CeRhC2 (P43): theory against experiment

Volume
- calculated, r²SCAN: 14.71 Å³/atom
- measured: 14.69 Å³/atom (diffraction)